Calculations on a (001)-oriented surface of AgPd6Mn2 [C2/m, no. 12] (7.8 Å film) with DFT-PBEsol (remark: not the ground state) yield a calculated band-gap energy of 0.00 eV. With hybrid DFT (HSE06), we obtain for Bi substituting for Zn in Ca2ZnSi2O7 [P-421m] (1 in 4) (remark: doubtful: it includes the strain energy of another functional's geometry) a ΔE_sub of 4.24 eV. With DFT (r2SCAN), we obtain for a (10-10)-oriented surface of D019 Ir3Mo (4.7 Å film) a WF of 4.94 eV. Measurements on InSe (P-6m2) find an optical gap of 1.9 eV (film, 2 layers, 300 K, photoluminescence). With HSE06@PBE, we obtain for a 2D form of epsilon-indium(II) selenide (1 layer) a calculated band-gap energy of 2.30 eV. Calculations on CoRuTa2Si2 [R-3m, no. 166] with hybrid DFT (HSE06) yield a near-Fermi-level density of states (DOS, window half-width ≈ 0.2 eV) of 0.716 states/eV per atom. Calculations on a Sb_{P} center in NiPt5P [P4/mmm, no. 123] (1 in 4) with DFT-PBEsol (remark: not the ground state; doubtful) yield a near-Fermi-level density of states (DOS, window half-width ≈ 0.4 eV) of 1.149 states/eV per atom. With DFT (r2SCAN), we obtain for a v_{Rh} (q = 0) center in Rh2PdS4 [I41/amd, no. 141] (28-atom cell) a near-Fermi-level density of states (DOS, window half-width ≈ 0.4 eV) of 0.584 states/eV per atom. Calculations on a H_{i} (q = 0) center in Sn2La6Te3S [P-1, no. 2] (36-atom cell) with hybrid DFT (HSE06) yield a near-Fermi-level density of states (DOS, window half-width ≈ 0.4 eV) of 0.302 states/eV per atom. Calculations on a v_{Sc} (q = 0) center in MnScLi2Se4 [P2/m, no. 10] (32-atom cell, from the pure elements) with hybrid DFT (HSE06) (remark: doubtful: it includes the strain energy of another functional's geometry) yield a formation energy of 7.98 eV. Calculations on an In_{Si} center in Al6CoSi2 [P31m, no. 157] (1 in 12) with DFT (r2SCAN) (remark: doubtful) yield a ΔE_sub of 0.78 eV. Calculations on Ni substituting for Rh (next to 8 Hf and 6 Rh) in Hf4MnRh3 [P4/mmm] (1 in 12) with DFT (r2SCAN) yield a near-Fermi-level density of states (DOS, window half-width ≈ 0.4 eV) of 0.623 states/eV per atom. With DFT (r2SCAN), we obtain for a P_{O} center (next to 2 Ba and 2 La) in La2BaO4 [Cmcm, no. 63] (6.25% P) a net magnetic moment of the simulation cell (spin only) of 1 Bohr magnetons and a maximum atom-resolved spin moment of 0.595 Bohr magnetons. With SCAN, we obtain for Y3Si2 [P4/mbm, no. 127] a near-Fermi-level density of states (DOS, window half-width ≈ 0.4 eV) of 0.749 states/eV per atom. Calculations on the (0001) surface of La2Pd6Al [R-3m] (5.8 Å film) with DFT-PBEsol yield a surface energy σ of 1.08 J m⁻². Calculations on a (001)-oriented surface of CoRb2F4 [I4/mmm, no. 139] (20.5 Å film) with BLYP (remark: doubtful: it includes the strain energy of another functional's geometry) yield a surface energy σ of 0.10 J m⁻². Calculations on a sheet of ZrSSe [P2/m] (3 layers) with vdW-DF3-opt2 yield a conduction band minimum below the vacuum level of 5.57 eV.